## SnZnCu2O4 (space group C2/m, no. 12)
PET-MAD-S 1.6 (machine-learned potential) results
bulk modulus: 134 GPa

## CsBr (space group R3m, no. 160)
PET-OMAD-S (machine-learned potential) results
bulk modulus: 13 GPa
experiment: CsBr (CsCl type, Pm-3m): bulk modulus 15.5 GPa (mean cation polyhedral modulus, equals crystal's by symmetry)

## Mg4CdSSe4 (space group Imm2)
PET-OMAD-S (machine-learned potential) results
bulk modulus: 47 GPa

## ordered ZnGe0.5Si0.5Sb1.5As0.5 (space group P1, no. 1)
DFT (PBEsol) results
bulk modulus: 58 GPa

## Ru2TaSi (space group P4/mmm, no. 123)
DFT (PBEsol) results
bulk modulus: 279 GPa

## Ca2Fe2OS2F2 (space group I4/mmm)
DFT (PBEsol) results
bulk modulus: 58 GPa

## ScAlO3 (space group R3c)
PET-OMat-S (machine-learned potential) results
bulk modulus: 178 GPa
experiment: ScAlO3 (Pnma): bulk modulus 218 GPa (isothermal equation of state from diffraction to 5.2 GPa)

## InTlNa2Br4 (space group P2/m, no. 10)
DFT (PBEsol) results
bulk modulus: 21 GPa